compound & symmetry & case & method & remark & result & measured \\
\hline
Mn$_{2}$ZrS$_{6}$ & P-3m1, #164 & - & DFT-LDA & doubtful: it includes the strain energy of another functional's geometry & energy of formation -0.9 eV per atom & - \\
3R graphite (C) & - & +1.12% shear strain between [1-100] and [11-20] & rVV10 & - & lowest optical phonon at the zone centre (negative if imaginary) 860.1 cm⁻¹ & - \\
ZrTiHf$_{2}$N$_{4}$ & P2/m, #10 & - & HSE & - & density of states within about 0.2 eV of the Fermi level 0.320 states/eV per atom & - \\
ZnO & - & - & HSE & - & computed smallest direct gap 2.494 eV & band gap 3.2 eV (300 K) \\
ZnNiNa$_{2}$O$_{4}$ & P2/m, #10 & +1.2% uniaxial strain along [100] & GGA-PBEsol & without LO-TO splitting & top optical phonon 536 cm⁻¹ & - \\
AuV & P2/m, #10 & - & HSE & - & volume 15 Å³ per atom & - \\
Sc$_{2}$Mg$_{2}$S$_{2}$Se$_{3}$ & P-3m1, #164 & - & r2SCAN+D3(BJ)-ATM & - & hole mass (harmonic mean over directions) 0.726 m_e & - \\
SnHgAgCuSe$_{2}$Te$_{2}$ & C2, #5 & -0.8% biaxial strain in the (010) plane & PET-OMat-S (machine-learned potential) & without LO-TO splitting & top optical phonon 192 cm⁻¹ & - \\
rhombohedral NbLiO$_{3}$ & R3c, #161 & - & TPSSh & - & computed band gap 4.6 eV & optical gap 3.94 eV (ferroelectric, congruent, UV-VIS absorption) \\
Ru$_{4}$NbTaTi$_{2}$ & P4/mmm, #123 & - & HSEsol+SOC & - & density of states within about 0.2 eV of the Fermi level 0.442 states/eV per atom & - \\
NaSbTe$_{2}$ & R-3m, #166 & - & evGW0@PBEsol & - & computed band gap 1.2 eV & NaSbTe2 (alloy, Fm-3m): band gap 0.47 eV \\
NbTaZr$_{2}$O$_{8}$F$_{2}$ & P2, #3 & +0.75% biaxial strain in the (001) plane & r2SCAN+D3(BJ)-ATM & - & computed band gap 3.7 eV & - \\
Ag$_{2}$SrTe$_{2}$ & I4/mmm, #139 & - & PET-OMAD-S (machine-learned potential) & - & shear modulus (Hill average) 19.14 GPa; Young's modulus (Hill average) 50.87 GPa; elastic constant C11 80.56 GPa; elastic constant C12 23.96 GPa; elastic constant C13 36.77 GPa; elastic constant C33 95.24 GPa & - \\
Pt$_{5}$Rh & Cmmm, #65 & +3% biaxial strain in the (010) plane & r²SCAN & - & computed band gap 0.0 eV & - \\
In$_{4}$AuCuSc$_{6}$ & I4/mmm, #139 & +3% biaxial strain in the (001) plane & r²SCAN & - & volume 21 Å³ per atom & - \\
Ga$_{2}$LiRbS$_{4}$ & I-4, #82 & +3% biaxial strain in the (100) plane, other dimensions held & DD-RSH-CAM & - & computed smallest direct gap 4.196 eV & - \\
Al$_{3}$PAsSb & C222, #21 & -1% uniaxial strain along [010] & HSE & - & computed smallest direct gap 1.752 eV & - \\
AlGa$_{2}$BP$_{4}$ & Amm2, #38 & -1.5% uniaxial strain along [010] & HLE16 & - & mean electronic relative permittivity 8.322; long-wavelength refractive index (mean over directions) 2.885 & - \\
Ce4Mn4SiGe3 & I4mm & at 20 GPa & HSE & - & computed band gap 0.0 eV & - \\
B2NP & P3m1 & +2% biaxial strain in the (10-10) plane & N12 & - & computed smallest direct gap 0.761 eV & - \\
tetragonal rutile SnO$_{2}$ & - & - & GGA-PBEsol & - & energy relative to the Cc structure -433.4 meV/atom & - \\
Rh$_{3}$PtSr$_{2}$ & R-3m, #166 & - & r²SCAN & - & density of states within about 0.2 eV of the Fermi level 0.815 states/eV per atom; Drude plasma energy (mean over directions) 4.407 eV; Drude plasma energy (in the basal plane) 4.424 eV; Drude plasma energy (along c) 4.374 eV; resistivity times mean free path, ρλ (mean over directions) 12.85 10⁻¹⁶ Ω m²; resistivity times mean free path, ρλ (in the basal plane) 12.80 10⁻¹⁶ Ω m² & - \\
InAgAuPd & I-4m2, #119 & -3.6% biaxial strain in the (100) plane & r²SCAN & without LO-TO splitting & top optical phonon 176 cm⁻¹ & - \\
Cu$_{2}$Ti$_{3}$AgPt$_{4}$ & Pmmm, #47 & - & r²SCAN & doubtful: the cell and its end members may not have kept one structure & energy of mixing from Pt4AgCu5 and Pt4AgTi5 in the Pmmm structure -102.0 meV/atom & - \\